Mg2GeO4 (Fd-3m) by SevenNet-l3i5 (machine-learned potential) => E$_{form}$ -2.33 eV atom⁻¹
Hf$_5$NbRu$_6$ (Immm) by BEEF-vdW => density of states within about 0.4 eV of the Fermi energy 0.524 states/eV per atom
BaSrPdAg (F$\bar{4}$3m), neutral vacant Ag site, 32-atom supercell, elemental reference states by HSE (remark: doubtful: it includes the strain energy of another functional's geometry) => defect formation energy 0.31 eV
SrCuSb (P6$_3$/mmc), (11$\bar{2}$0) surface plane, 8.9 Å thick layer by optPBE-vdW => electron affinity χ 3.13 eV
AgAs$_2$ (P2$_1$/c), (001) surface plane, 3.9 Å thick layer by rev-vdW-DF2 (remark: doubtful: it includes the strain energy of another functional's geometry) => surface energy γ 0.64 J m-2
Pd$_4$Pt$_4$In (I4/mmm) by r²SCAN => density of states within about 0.4 eV of the Fermi energy 0.951 states/eV per atom, Hill shear modulus 59.85 GPa, isotropic Young's modulus in the Voigt–Reuss–Hill (VRH) scheme 164.0 GPa, stiffness matrix element C11 288.6 GPa, stiffness matrix element C12 149.7 GPa, stiffness matrix element C13 189.6 GPa
2H-YCuO2 (P63/mmc), In substituting for Cu, 1 in 8 by SG4 => energy of substitution 0.44 eV
Ti4SbN2S (P-6m2) by r²SCAN => cell volume per atom 13.3 Å^3/atom
Ca$_2$RuIrSn$_4$ (Pm) by optB88-vdW => density of states within about 0.4 eV of the Fermi energy 0.485 states/eV per atom
LaFAt$_2$ (R3m) by HSE12s => computed VBM–CBM gap 3.10 eV
Ta2WC3 (I4/mmm), (001) surface, 6.6 Å film by HSE03 => computed VBM–CBM gap 0.00 eV
Ca$_4$In$_2$O (I4$_1$/amd), (001) surface plane, 6.8 Å thick layer by HSE (remark: doubtful: it includes the strain energy of another functional's geometry) => surface energy γ 0.73 J m-2
Cr$_2$PtRh$_5$ (Fmm2), close dopant pair by PBEsol+DMFT => largest local d moment surviving at long times in the paramagnet 2.179 Bohr magnetons, instantaneous d-shell moment (maximum over sites) 2.920 Bohr magnetons
TlCu$_2$InCl$_6$ (R$\bar{3}$), neutral He interstitial, 40-atom supercell by B3PW91 => computed largest energy gap near the Fermi level 3.052 eV, computed E$_{LUMO}$ − E$_{HOMO}$ 3.052 eV
Ag$_7$Cu (P4/mmm), neutral B interstitial, 32-atom supercell by r²SCAN => largest displacement of a host atom 0.384 Å
Co$_2$AgCu$_2$Al$_5$ (Cm), (010) surface plane, 4.0 Å thick layer by HSE12s => work function φ 4.34 eV
Cd$_6$Zn$_2$Se$_5$Te$_3$ (P3m1), P substitutional on Se (site 2 of 5), on 1 of 15 sublattice sites by GGA-PBEsol => computed E$_{LUMO}$ − E$_{HOMO}$ 0.000 eV
Mo$_5$Al$_3$ (I4/mcm), (001) surface plane, 11.1 Å thick layer by HSE => density of states within about 0.2 eV of the Fermi energy 0.473 states/eV per atom
alpha-Zn$_3$V$_2$O$_8$, As substitutional on Zn (site 1 of 2), on 1 of 6 sublattice sites by r²SCAN => computed largest energy gap near the Fermi level 1.825 eV, computed E$_{LUMO}$ − E$_{HOMO}$ 0.811 eV; vs expt.: undoped Zn3V2O8 (Cmce): band gap 2.96 eV (powder, UV-vis absorption edge with integrating sphere)
RbCsSb2S4 (C2, monoclinic) by r2SCAN+D4+SOC => hole effective mass (harmonic mean over directions) 1.945 m_e
Hf$_2$MnIr (P4/mmm), (110) surface plane, 9.0 Å thick layer by r²SCAN => surface energy γ 1.93 J m-2
BaSrInGaO$_5$ (Cm) by PBEsol+D3(BJ) => computed VBM–CBM gap 1.63 eV
Cu$_4$Zn$_5$ (I4/mmm) by BLYP => density of states within about 0.2 eV of the Fermi energy 0.211 states/eV per atom
RbCaCO$_3$F (P$\bar{6}$m2), (11$\bar{2}$0) surface plane, 7.7 Å thick layer by HSE12 (remark: doubtful: it includes the strain energy of another functional's geometry) => surface energy γ 0.44 J m-2